- CuAu-type As<sub>2</sub>GaIn, under biaxial strain of +0.75% in the (001) plane: PBE+D3(BJ) volume per atom 26.1 A^3/atom
- CsCdI3 (Pm-3m): PBEsol ΔH<sub>f</sub> -1.13 eV per atom
- HgMgSeTe (No. 160): PBEsol volume per atom 30.5 A^3/atom
- BaHgO<sub>2</sub> (No. 166): PBEsol (remark: doubtful) volume per atom 23.3 A^3/atom; vs measured: BaHgO2 (P6322): volume 20.59 Å³/atom (diffraction)
- AsNbPTa (No. 44), under biaxial strain of -1.5% in the (001) plane: vdW-DF ⟨v<sub>F</sub>⟩ 3.340 10⁵ m/s
- AlO<sub>7</sub>ScSi<sub>2</sub> (No. 5): PBE volume per atom 10.7 A^3/atom
- cassiterite (tin dioxide): PBEsol directional harmonic mean hole mass ⟨1/m<sub>h</sub>*⟩⁻¹ 1.382 m0
- LuNbO<sub>4</sub> (lutetium niobate) (No. 4): MACE-MPA-0 (machine-learned potential) bulk modulus K 179 GPa
- Ge2Si (C2/m), -0.5% biaxial strain in the (010) plane: PBEsol volume per atom 21.8 A^3/atom
- Ge<sub>2</sub>LaO<sub>6</sub>Ta (No. 12): MACE-MPA-0 (machine-learned potential) (remark: without LO-TO splitting) highest-frequency Γ mode without LO–TO splitting 756 cm^-1
- AgP<sub>2</sub> (silver diphosphide) (No. 14): PBEsol+D3 (remark: doubtful) electron effective mass 0.36 m0
- As<sub>4</sub>BaFe<sub>4</sub>Rb (No. 65): LDA (remark: doubtful: it includes the strain energy of another functional's geometry) ΔH<sub>f</sub> -0.50 eV per atom
- NaTaO<sub>3</sub> (sodium tantalate) (No. 161): MACE-MPA-0 (machine-learned potential) volume per atom 12.3 A^3/atom; vs measured: NaTaO3 (Pnma): volume 11.74 Å³/atom (diffraction)
- AlBBaF<sub>2</sub>O<sub>3</sub> (No. 190): PBE+D4 computed direct gap E<sub>g</sub>,dir 6.620 eV; vs measured: optical gap 7.52 eV (UV absorption edge)
- AsGaInSb (No. 25): MACE-MPA-0 (machine-learned potential) bulk modulus K 47 GPa
- Cd<sub>2</sub>Mg<sub>2</sub>Te<sub>5</sub>Zn (No. 160): r2SCAN directional harmonic mean hole mass ⟨1/m<sub>h</sub>*⟩⁻¹ 0.321 m0
- fluorite titanium dioxide: PBE bulk modulus K 251 GPa; vs measured: TiO2 (rutile, P42/mnm): bulk modulus 215.5 GPa (adiabatic, ultrasonic)
- In2PAs (R3m), +3% uniaxial strain along [11-20]: LAK E(ε) − E(0) 6.359 meV/atom, longitudinal stress in uniaxial tension (+) or compression (−) 2.383 GPa
- SrPbTi2O6 (Pmm2): LDA (remark: doubtful: it includes the strain energy of another functional's geometry) ΔH<sub>f</sub> -3.13 eV per atom
- Sr2TiZnO6 (P4/mmm): PBEsol average DOS within approximately ±0.2 eV of the Fermi level 0.690 states/eV per atom
- O<sub>12</sub>Pb<sub>3</sub>Sn<sub>3</sub>W (No. 146): rSCAN computed bandgap 2.53 eV
- cubic tungsten trioxide, under biaxial strain of +0.5% in the (001) plane: PBEsol (remark: doubtful) directional harmonic mean hole mass ⟨1/m<sub>h</sub>*⟩⁻¹ 1.698 m0
- Ge<sub>7</sub>Si<sub>3</sub> (No. 44): SevenNet-l3i5 (machine-learned potential) bulk modulus K 75 GPa
- AlCoMnSi (No. 216), -0.75% uniaxial deformation along [111]: PBE computed bandgap 0.00 eV